{"compound": "Ga5InAg", "space_group": "#123", "method": "PET-OMat-S (machine-learned potential)", "remark": "doubtful: it relaxed to a cell whose proportions differ from the given one's by over 8%", "Voigt–Reuss–Hill shear modulus [GPa]": 5.09, "Young's modulus (Voigt–Reuss–Hill average) [GPa]": 14.66, "elastic stiffness constant C11 [GPa]": 43.32, "elastic stiffness constant C12 [GPa]": 38.09, "elastic stiffness constant C13 [GPa]": 35.41, "elastic stiffness constant C33 [GPa]": 57.36}
{"compound": "Sc2H2FBr3", "space_group": "#156", "method": "HSE06+D3", "calculated energy gap [eV]": 4.02}
{"compound": "CoTa7", "space_group": "#229", "system": "using the V7Co cell parameters", "method": "r²SCAN+rVV10", "D(E) averaged from about 0.2 eV below to about 0.2 eV above EF [states/eV per atom]": 0.585, "spin polarization near EF [%]": 5.75, "largest local magnetic moment (spin contribution) [Bohr magnetons]": 0.471}
{"compound": "TiVB6", "space_group": "Cm", "method": "TPSS", "remark": "doubtful: it includes the strain energy of another functional's geometry", "enthalpy of formation [eV per atom]": -0.53}
{"compound": "Ta5Mn3", "space_group": "#123", "method": "r²SCAN", "D(E) averaged from about 0.2 eV below to about 0.2 eV above EF [states/eV per atom]": 0.311}
{"compound": "SnInAg4Sb2", "space_group": "#115", "method": "PET-MAD-S 1.6 (machine-learned potential)", "atomic volume [Å^3/atom]": 22.3}
{"compound": "LiAg2NiO3", "space_group": "P1", "method": "PBE+U", "largest local magnetic moment (spin contribution) [Bohr magnetons]": 1.320}
{"compound": "ZnCd4STe4", "space_group": "#8", "method": "GGA-PBEsol", "orientationally averaged effective hole mass (harmonic average) [mₑ]": 0.153}
{"compound": "Co4WTi5", "space_group": "#123", "system": "P = 2.5 GPa", "method": "BLYP", "D(E) averaged from about 0.2 eV below to about 0.2 eV above EF [states/eV per atom]": 1.043}
{"compound": "In3PAsSb", "space_group": "#6", "system": "-2% equibiaxial strain in (001)", "method": "LDA", "atomic volume [Å^3/atom]": 27.9}
{"compound": "Zn6CdSe7", "space_group": "#160", "method": "r²SCAN", "atomic volume [Å^3/atom]": 23.5}
{"compound": "In7PAs2Sb4", "space_group": "#160", "method": "MS1", "remark": "doubtful: it includes the strain energy of another functional's geometry", "enthalpy of formation [eV per atom]": -0.15}
{"compound": "Pd2Ge2TeSe", "space_group": "#4", "method": "GGA-PBEsol", "atomic volume [Å^3/atom]": 19.5}
{"compound": "SnHf2SSe5", "space_group": "#156", "system": "+2% biaxial strain in (0001), no Poisson relaxation", "method": "rev-vdW-DF2", "average electron effective mass [mₑ]": 0.47}
{"compound": "Ca2H3Br", "space_group": "#164", "system": "uniaxial [0001] strain of -0.8%", "method": "HSE06", "calculated energy gap [eV]": 2.60}
{"compound": "GaAlAg2O4", "space_group": "#10", "system": "using the Ag2ScAlO4 cell parameters", "method": "revM11", "calculated minimum direct band gap [eV]": 8.234}
{"compound": "LaY2RhPd2In3", "space_group": "Amm2", "method": "LDA", "enthalpy of formation [eV per atom]": -0.82}
{"compound": "Sn8AuNi", "space_group": "#21", "system": "-3% equibiaxial strain in (001)", "method": "GGA-PBEsol", "atomic volume [Å^3/atom]": 22.5}
{"compound": "zircon-type lutetium orthovanadate", "experiment": "band gap = 3.76 eV (optical absorption)", "method": "DD-PBE0", "calculated energy gap [eV]": 4.94}
{"compound": "Sn3GeTe4", "space_group": "#13", "system": "uniaxial [001] strain of -1.5%", "method": "MACE-MPA-0 (machine-learned potential)", "atomic volume [Å^3/atom]": 31.1}
{"compound": "Pd2FeSe2", "space_group": "#72", "system": "uniaxial [010] strain of -1.6%", "method": "HSE06", "calculated energy gap [eV]": 0.00}
{"compound": "Pt8Rh", "space_group": "#139", "system": "uniaxial [001] strain of -0.75%", "method": "HSE06", "atomic volume [Å^3/atom]": 14.9}
{"compound": "TiZr3Se6Te2", "space_group": "P3m1", "system": "at 4.5 GPa", "method": "r²SCAN+rVV10", "a [Å]": 3.698, "unit-cell parameter c [Å]": 23.91, "density [g/cm3]": 6.162, "average nearest-neighbor distance [Å]": 2.662, "⟨d⟩ from the Ti site to its 6 NNs [Å]": 2.652}
{"compound": "VNa2LiSe4", "space_group": "#121", "method": "rSCAN", "remark": "doubtful: it includes the strain energy of another functional's geometry", "enthalpy of formation [eV per atom]": -1.02}
{"compound": "V2Ca2O6F", "space_group": "#1", "method": "r²SCAN", "magnetization M [Bohr magnetons per atom]": 0.00}
{"compound": "HfTi2N2", "space_group": "Immm", "method": "PET-OMAD-S (machine-learned potential)", "bulk modulus B [GPa]": 192}
{"compound": "NiPt", "space_group": "P2/m", "system": "+3% uniaxial strain along [001]", "method": "GGA-PBEsol", "longest Pt–X distance (X = first-shell neighbor) [Å]": 2.795, "average transverse strain [%]": -0.863}
{"compound": "manganese hexafluorotitanate", "space_group": "#225", "system": "-1.5% equibiaxial strain in (111)", "method": "TASK", "largest local magnetic moment (spin contribution) [Bohr magnetons]": 4.683}
{"compound": "NdRh2Cd", "space_group": "Pmma", "method": "MACE-MPA-0 (machine-learned potential)", "atomic volume [Å^3/atom]": 21.3}
{"compound": "PtSn2TiSe8", "space_group": "#10", "method": "r²SCAN+rVV10", "remark": "doubtful: the gap is so narrow that the bands may be inverted", "orientationally averaged effective hole mass (harmonic average) [mₑ]": 0.512}
{"compound": "In4AuNi7", "space_group": "#187", "method": "r²SCAN", "D(E) averaged from about 0.4 eV below to about 0.4 eV above EF [states/eV per atom]": 0.703}
{"compound": "Hf4Si2CN", "space_group": "#164", "method": "SOGGA", "enthalpy of formation [eV per atom]": -1.10}